{"formula": "Au3IrI6", "sg": "No. 148", "xc": "r2SCAN+D4", "volume [Å³ per atom]": 32.3}
{"formula": "BaAgBi", "sg": "No. 194", "xc": "r2SCAN+rVV10", "volume [Å³ per atom]": 32.7, "experiment": "volume = 32.17 Å³/atom (293 K, diffraction)"}
{"formula": "MnF3", "sg": "Fmmm", "xc": "r2SCAN+U", "volume [Å³ per atom]": 15.2, "experiment": "MnF3 (C2/c): volume = 12.55 Å³/atom (diffraction)"}
{"formula": "Cs5HoTe4", "sg": "Pmmn", "xc": "DFT-PBE", "volume [Å³ per atom]": 61.0}
{"formula": "B3CN3", "sg": "R3m", "xc": "DFT (r2SCAN)", "volume [Å³ per atom]": 5.9}
{"formula": "KNaCu4Te4", "sg": "P63/mmc", "xc": "DFT (r2SCAN)", "volume [Å³ per atom]": 24.9}
{"formula": "RbZn4As3", "sg": "No. 166", "xc": "DFT-PBE", "volume [Å³ per atom]": 23.4, "experiment": "RbZn4As3 (P4/mmm): volume = 22.52 Å³/atom (200 K, diffraction)"}
{"formula": "Ba3CaMg2Ge3", "sg": "No. 11", "xc": "DFT-PBE", "volume [Å³ per atom]": 30.8}
{"formula": "MnAl2TiO6", "sg": "No. 146", "xc": "r2SCAN+U", "volume [Å³ per atom]": 9.6}
{"formula": "KYCo2O5", "sg": "No. 13", "xc": "r2SCAN+U", "volume [Å³ per atom]": 13.8}
{"formula": "Ca3Gd2Nb5N10", "sg": "No. 166", "xc": "DFT (r2SCAN)", "volume [Å³ per atom]": 12.3}
{"formula": "CaN", "sg": "No. 12", "xc": "hybrid DFT (HSE06)", "volume [Å³ per atom]": 17.7}
{"formula": "Na2RuIrO6", "sg": "No. 12", "xc": "r2SCAN+rVV10", "volume [Å³ per atom]": 10.9}
{"formula": "K3Lu(O2)3", "sg": "No. 8", "xc": "hybrid DFT (HSE06)", "volume [Å³ per atom]": 17.6}
{"formula": "Dy2Ga5Ge7", "sg": "P1", "xc": "DFT (r2SCAN)", "volume [Å³ per atom]": 22.1}
{"formula": "TlIBr2", "sg": "No. 166", "xc": "r2SCAN+rVV10", "volume [Å³ per atom]": 45.1}
{"formula": "SmLuO3", "sg": "No. 8", "xc": "DFT-PBE", "volume [Å³ per atom]": 14.2}
{"formula": "ScTi2CuB4", "sg": "Pmm2", "xc": "DFT (r2SCAN)", "volume [Å³ per atom]": 10.5}
{"formula": "Ag2MnO2", "sg": "No. 166", "xc": "r2SCAN+rVV10", "volume [Å³ per atom]": 13.0}
{"formula": "La3Ag3As4", "sg": "No. 12", "xc": "DFT (r2SCAN)", "volume [Å³ per atom]": 26.2}
{"formula": "Ni5AlSi2", "sg": "No. 55", "xc": "DFT-PBE", "volume [Å³ per atom]": 11.2}
{"formula": "Rh2CoIn", "sg": "Fm-3m", "xc": "DFT (r2SCAN)", "volume [Å³ per atom]": 14.7}
{"formula": "Fe3V2WO12", "sg": "No. 9", "xc": "r2SCAN+U", "volume [Å³ per atom]": 10.6}
{"formula": "NaEuO(SO4)", "sg": "No. 67", "xc": "DFT (r2SCAN)", "volume [Å³ per atom]": 13.4}
{"formula": "HfPtSi", "sg": "Pnma", "xc": "DFT-PBE", "volume [Å³ per atom]": 16.3, "experiment": "volume = 15.91 Å³/atom (diffraction)"}
{"formula": "ZrSi4C5", "sg": "No. 160", "xc": "DFT-PBE", "volume [Å³ per atom]": 11.2}
{"formula": "NbCo2Pt", "sg": "I-4m2", "xc": "r2SCAN+rVV10", "volume [Å³ per atom]": 13.4}
{"formula": "AgTcCl6", "sg": "No. 2", "xc": "r2SCAN+rVV10", "volume [Å³ per atom]": 22.4}
{"formula": "Mg3In", "sg": "R-3m", "xc": "DFT-PBE", "volume [Å³ per atom]": 22.8}
{"formula": "LaNi4B", "sg": "No. 191", "xc": "DFT (r2SCAN)", "volume [Å³ per atom]": 12.9, "experiment": "volume = 13.90 Å³/atom (diffraction)"}
{"formula": "GdIr4Sn", "sg": "No. 216", "xc": "DFT (r2SCAN)", "volume [Å³ per atom]": 17.7}
{"formula": "CsAgP2", "sg": "No. 12", "xc": "r2SCAN+rVV10", "volume [Å³ per atom]": 28.1}